Calculated properties

crystal  space group  system  method  remark  result  experiment
rhombohedral La₈SnBi₄Te₃  R3̄m, rhombohedral  Sb incorporated on the Bi sublattice (site 1 of 2), 1 in every 8 substituted  r2SCAN  -  cell parameter a 9.328 angstrom; cell parameter along the c axis 22.80 angstrom; average distance from the impurity site to the 6 nearest atoms 3.308 angstrom; relative change in volume per atom -0.267 %  -
cubic Pt₇Cu  Fm3̄m, cubic  Sn incorporated on the Cu sublattice, 1 in every 4 substituted  r2SCAN  -  cell parameter a 7.843 angstrom; average distance from the impurity site to the 12 nearest atoms 2.814 angstrom; relative change in volume per atom 1.454 %  -
orthorhombic Ba₂PtPd₃Ga₄  C222, orthorhombic  Zn incorporated on the Pd sublattice (5-fold site), 1 in every 9 substituted  PBEsol  -  cell parameter a 6.333 angstrom; unit-cell parameter b 6.279 angstrom; cell parameter along the c axis 10.38 angstrom; average distance from the impurity site to the 5 nearest atoms 2.666 angstrom; relative change in volume per atom 0.453 %  -
monoclinic Cr₂AgS₄  C2/m, monoclinic  -  PBEsol  -  cell parameter a 13.46 angstrom; unit-cell parameter b 3.424 angstrom; cell parameter along the c axis 5.824 angstrom; theoretical density 4.649 g cm⁻³; mean NN distance 2.362 angstrom; ∠(a, c) of the conventional cell 115.2 °  -
trigonal TiMo₃Se₂Te₆  P3m1, trigonal  -  r2SCAN+rVV10  -  cell parameter a 3.532 angstrom; cell parameter along the c axis 27.68 angstrom  -
Cu2GeS3  Imm2  Be substituting for Ge, 1 in 5  r2SCAN  -  cell parameter a 3.644 angstrom; unit-cell parameter b 11.06 angstrom; cell parameter along the c axis 5.323 angstrom; average distance from the impurity site to the 4 nearest atoms 2.138 angstrom; relative change in volume per atom -2.346 %  -
monoclinic scandium disilicide (ScSi₂)  C2/c, monoclinic  W incorporated on the Sc sublattice, 1 in every 16 substituted  r2SCAN  -  cell parameter a 5.198 angstrom; unit-cell parameter b 5.198 angstrom; cell parameter along the c axis 14.95 angstrom; average distance from the impurity site to the 10 nearest atoms 2.734 angstrom; relative change in volume per atom -1.934 %  -
orthorhombic La₂FePd₃As₄  C222, orthorhombic  Li incorporated on the Pd sublattice (4-fold site), 1 in every 9 substituted  PBEsol  not the ground state  cell parameter a 6.129 angstrom; unit-cell parameter b 6.145 angstrom; cell parameter along the c axis 9.890 angstrom; average distance from the impurity site to the 4 nearest atoms 2.465 angstrom; relative change in volume per atom -0.146 %  -
β-gallium(II) sulfide  -  Re incorporated on the S sublattice, 1 in every 16 substituted  r2SCAN+rVV10  -  cell parameter a 3.586 angstrom; cell parameter along the c axis 14.97 angstrom; average distance from the impurity site to the 3 nearest atoms 2.550 angstrom; relative change in volume per atom -3.175 %  -
rhombohedral Ge₃Si₃N₈  R3, rhombohedral  -  r2SCAN  -  cell parameter a 9.365 angstrom; cell parameter along the c axis 5.750 angstrom  -
langasite-type Ba₃Ga₃Si₂TaO₁₄  -  Zn incorporated on the Ga sublattice, 1 in every 6 substituted  HSE06  -  cell parameter a 8.576 angstrom; cell parameter along the c axis 5.208 angstrom; average distance from the impurity site to the 4 nearest atoms 1.939 angstrom; relative change in volume per atom 0.911 %  -
rhombohedral PbCdSeTe  R3m, rhombohedral  S incorporated on the Te sublattice, 1 in every 7 substituted  r2SCAN  -  cell parameter a 4.439 angstrom; cell parameter along the c axis 23.13 angstrom; average distance from the impurity site to the 3 nearest atoms 2.557 angstrom; relative change in volume per atom -1.849 %  -
B5P2AsSb2  R3m  Sn substituting for Sb (site 2 of 2), 1 in 6  r2SCAN  -  cell parameter a 3.441 angstrom; cell parameter along the c axis 42.67 angstrom; average distance from the impurity site to the 4 nearest atoms 2.222 angstrom; relative change in volume per atom -0.247 %  -
hexagonal La₃Ga  P6₃/mmc, hexagonal  Al incorporated on the Ga sublattice, 1 in every 6 substituted  r2SCAN  -  cell parameter a 7.232 angstrom; cell parameter along the c axis 5.333 angstrom; average distance from the impurity site to the 12 nearest atoms 3.420 angstrom; relative change in volume per atom 0.574 %  -
tetragonal MgPt₂  I4₁/amd, tetragonal  -  r2SCAN  -  cell parameter a 3.911 angstrom; cell parameter along the c axis 24.10 angstrom  -
NiAu3  C2/m  Zn substituting for Ni, 1 in 8  PBEsol  -  cell parameter a 5.601 angstrom; unit-cell parameter b 5.597 angstrom; cell parameter along the c axis 8.386 angstrom; average distance from the impurity site to the 12 nearest atoms 2.815 angstrom; relative change in volume per atom 0.613 %  -
face-centered cubic cobalt  -  Sb on a lattice site, 1 in every 27 substituted  r2SCAN  -  cell parameter a 3.549 angstrom; average distance from the impurity site to the 12 nearest atoms 2.589 angstrom; relative change in volume per atom 2.961 %  -
orthorhombic V₆MoAl  Amm2, orthorhombic  Ga incorporated on the Al sublattice, 1 in every 4 substituted  r2SCAN  -  cell parameter a 4.210 angstrom; unit-cell parameter b 6.074 angstrom; cell parameter along the c axis 8.557 angstrom; average distance from the impurity site to the 14 nearest atoms 2.793 angstrom; relative change in volume per atom -0.174 %  -
tetragonal Y₂Ir₄CoSi₃  P4̄m2, tetragonal  -  r2SCAN  -  cell parameter a 4.089 angstrom; cell parameter along the c axis 9.889 angstrom  -
trigonal Ti₂SnS₆  P3̄1m, trigonal  Bi incorporated on the Ti sublattice, 1 in every 6 substituted  r2SCAN+D3(BJ)  -  cell parameter a 6.184 angstrom; cell parameter along the c axis 5.798 angstrom; average distance from the impurity site to the 6 nearest atoms 2.658 angstrom; relative change in volume per atom 3.834 %  -
1T-NbTe2  P-3m1  -  r2SCAN+D3(BJ)  -  cell parameter a 3.687 angstrom; cell parameter along the c axis 6.851 angstrom  NbTe2 (P-3m1): a = 3.66 Å (nanostructure)
hexagonal Hf₅Sn₄  P6₃/mcm, hexagonal  -  r2SCAN  -  cell parameter a 8.725 angstrom; cell parameter along the c axis 5.890 angstrom  -
beta-cristobalite silica  I4̄2d, tetragonal  -  HSE06  doubtful: two programs disagree under PBEsol  cell parameter a 5.035 angstrom  a = 5.07, c = 7.17 Å (β-cristobalite)
monoclinic Pt₆Ni₅Al  C2/m, monoclinic  Ir incorporated on the Pt sublattice (next to 1 Al, 7 Ni and 4 Pt), 8.33% Ir substitution  r2SCAN  -  cell parameter a 13.02 angstrom; unit-cell parameter b 5.460 angstrom; cell parameter along the c axis 4.487 angstrom; average distance from the impurity site to the 12 nearest atoms 2.641 angstrom; relative change in volume per atom -0.314 %  -